Simulation summary

Q: What does DFT (PBEsol) give for SrCaNI (space group P-3m1)?
A: The calculated band gap is 2.02 eV.

Task: estimate the HSE06 hybrid DFT result for VMoN (space group P4/nmm) (on the lattice of TaMoN).
Answer: calculated band gap 0.00 eV

Q: What does HSE06 hybrid DFT give for TiIrRhCu (space group F-43m)?
A: The calculated band gap is 0.00 eV.

Q: What does r²SCAN+D3(BJ)-ATM give for ScGa (space group Cmcm)?
A: The calculated band gap is 0.00 eV.

Q: What does r²SCAN+rVV10 give for CrNi3S4 (space group P-43m)?
A: The calculated band gap is 0.00 eV.

Q: What does DD-r²SCANH+SOC give for Ir4Se3SF4 (space group R3m)?
A: The calculated band gap is 2.14 eV.

Task: estimate the HSE06 hybrid DFT result for Ruddlesden-Popper Rb3Cd2Cl7.
Answer: calculated band gap 3.85 eV

Q: What does DD-r²SCANH give for Ba2YAuO6 (space group Fm-3m)?
A: The calculated band gap is 3.77 eV.

Q: What does HSE06 hybrid DFT give for Li6NI3 (space group P-3m1)?
A: The calculated band gap is 3.01 eV.

When PbSnO3 (Fd-3m) is measured, the band gap is 2.8 eV (powder, UV-vis diffuse reflectance).
Task: estimate the QSGW result for PbSnO3 (space group R-3c).
Answer: calculated band gap 3.76 eV

Task: estimate the SCAN0 result for NaLiTe (space group F-43m).
Answer: calculated band gap 4.26 eV

Q: What does evGW0@r²SCAN give for BeZn2S2Se (space group P3m1)?
A: The calculated band gap is 3.60 eV.